PET-MAD-S 1.6+D3(BJ) (machine-learned potential) run on 4H-ZnS (P63mc), -3% biaxial strain in the (0001) plane finished: volume = 18.5 Å³/atom [experiment: unstrained ZnS (4-layer polytype, P63mc): volume 19.81 Å³/atom (diffraction)]
GW (G0W0 from LDA) run on tetragonal perovskite lead titanium oxide finished: calculated band gap = 3.20 eV
SevenNet-l3i5 (machine-learned potential) run on La2CH (R-3m, no. 166) finished: formation energy = -0.34 eV/atom
PBE run on Pu2C3-type dilanthanum tricarbide, +0.8% equibiaxial strain in (001) finished: density of states within about 0.4 eV of the Fermi level = 0.670 states/eV per atom, energy relative to the unstrained cell = 1.206 meV/atom, mean in-plane stress, positive in tension = 1.426 GPa
PBEsol run on MgZnO2 (P-4m2), at 12 GPa finished: change in volume = -7.473 %
rigid-ion Morse (force field) run on magnesium metasilicate (Cm, no. 8), +0.75% equibiaxial strain in (100) finished: energy relative to the unstrained cell = 0.575 meV/atom, mean in-plane stress, positive in tension = 1.206 GPa
EAM (force field) run on TiTa2Co9 (P4/mmm), at 5 GPa finished: volume = 12.1 Å³/atom
PBEsol run on AgBSi (P63/mmc, no. 194) finished: formation energy = 0.39 eV/atom
rev-vdW-DF2 run on Sc2Ge2Te5 (P-3m1, no. 164) finished: volume = 28.5 Å³/atom
PBEsol run on Co7Mo3Nb2W (R3m, no. 160) finished: formation energy = -0.11 eV/atom
r2SCAN+rVV10 run on 1T-niobium(IV) telluride (P-3m1, no. 164) finished: density of states within about 0.2 eV of the Fermi level = 0.642 states/eV per atom, mean Fermi velocity = 4.472 10⁵ m/s
GW (G0W0 from PBE) run on SnHfTe2Se2 (C2, no. 5), +1.5% axial strain in the [100] direction finished: calculated band gap = 1.34 eV